crystal; space group; case; theory; remark; result; observed
Br3F; Cmc21; at 4 GPa; rVV10; -; volume per atom 23 Å³ per atom; -
MnRh2In; R-3m, No. 166; -; PBEsol; -; "DOS near E_F (about ±0.4 eV) 0.560 states/eV per atom; maximum spin magnetic moment on a single atom 3.763 μB"; -
CsVTe3; C2221, No. 20; -; r2SCAN; -; DOS near E_F (about ±0.2 eV) 0.253 states/eV per atom; -
Ca3BSbO3; P63/mmc, No. 194; -; PET-OMat-S (machine-learned potential); -; "elastic constant C44 26.25 GPa; Poisson's ratio (Voigt–Reuss–Hill average) 0.243; polycrystalline P-wave velocity 5.638 km/s; polycrystalline shear wave velocity 3.284 km/s; Debye temperature from elastic constants 408.8 K"; -
AgBi3S6; P-1, No. 2; -; r2SCAN; -; lowest zone-center optical phonon frequency (negative if imaginary) 31.05 cm^-1; -
α-PbO2-type GeO2; -; -; WC; -; calculated E_g^dir 2.123 eV; GeO2 (rutile, P42/mnm): band gap = 4.68 eV (10 K, optical absorption)
Mo2GaC; R-3m, No. 166; at the lattice parameters of Cr2GaC; LDA; -; "DOS near E_F (about ±0.2 eV) 0.875 states/eV per atom; average band velocity magnitude at E_F 3.679 10⁵ m/s"; -
Zr2PbGeS6Se2; Cm, No. 8; -; PET-MAD-S 1.6+D3(BJ) (machine-learned potential); -; volume per atom 24 Å³ per atom; -
Cu2GaBiO6; R3, No. 146; -; SevenNet-0 (machine-learned potential); without LO-TO splitting; maximum zone-center phonon frequency (no LO-TO splitting) 475 cm^-1; -
Pt2Te2Cl3F; P1, No. 1; -; rVV10; -; formation enthalpy -0.7 eV per atom; -
A15 Nb3Ir; -; +1% (001) biaxial strain, out-of-plane dimension fixed; vdW-DF3-opt1; -; "DOS near E_F (about ±0.2 eV) 0.703 states/eV per atom; elastic strain energy 5.237 meV/atom; ⟨σ_∥⟩ (tension positive) 5.463 GPa"; -
V2Co3Al; P4/mmm, No. 123; -; AM05; -; "DOS near E_F (about ±0.4 eV) 1.038 states/eV per atom; spin polarisation in the vicinity of the Fermi level 30.02 %; maximum spin magnetic moment on a single atom 1.263 μB"; -
NiCuAl2; P-6m2, No. 187; -; r2SCAN; -; "DOS near E_F (about ±0.2 eV) 0.367 states/eV per atom; average band velocity magnitude at E_F 6.016 10⁵ m/s; ħω_p (directional average) 6.125 eV; in-plane Drude plasma frequency 5.425 eV; ω_p ∥ c 7.327 eV; ⟨ρλ⟩ (orientational average) 10.31 10⁻¹⁶ Ω m²"; -
B4NP2As; Cm; -; r2SCAN; -; B-site bond distance averaged over the first neighbor shell 1.864 angstrom; -
MgCdZnO3; Imm2, No. 44; -; HSE06; -; calculated electronic band gap 2.3 eV; -
trigonal Se; P3121; -0.75% uniaxial strain along [1-100]; optB88-vdW; doubtful: it relaxed to a cell whose proportions differ from the given one's by over 8%; "elastic strain energy 0.077 meV/atom; σ (uniaxial, tension positive) -0.132 GPa"; -